cubic AlNaCs2F6, -2% equibiaxial strain in (001)
functional: GGA-PBEsol
strain energy: 1.936 meV/atom
⟨σ∥⟩ (tension positive): -1.011 GPa

InKCs2Br4 (No. 10)
functional: TASK
computed Eg (direct): 4.936 eV

Zn2SnSiN4 (I-4)
functional: PET-OMAD-S (machine-learned potential)
ΔHf: -0.5 eV atom⁻¹

rock salt SrS
functional: GGA-PBEsol
volume per atom: 27 Å³ per atom
lab value: volume = 27.27 Å³/atom (diffraction)

GeHfO3 (No. 160)
functional: GGA-PBEsol
conduction-band effective mass: 0.62 m₀

Nb2LiNaO6 (No. 146)
functional: HSE
computed electronic band gap: 5.6 eV

Rh3Pd (No. 187)
functional: v2-sregTM
average DOS within approximately ±0.2 eV of the Fermi level: 1.826 states/eV per atom
Fermi velocity averaged over the Fermi surface: 3.022 10⁵ m/s

GaKGeS4 (No. 82)
functional: LDA
B0: 27 GPa